First-principles data

Formula & Space group & System & observed & Functional & Result \\
\hline
delafossite ScCuO2 & R-3m & +1% biaxial strain in the (10-10) plane & unstrained ScCuO2 (R-3m): volume = 12.75 Å³/atom (diffraction) & DFT (PBEsol) & volume 12.8 Å³/atom \\
cubic Laves phase LaAl2 & Fd-3m & - & bulk modulus = 69 GPa & DFT (PBEsol) & bulk modulus 71 GPa \\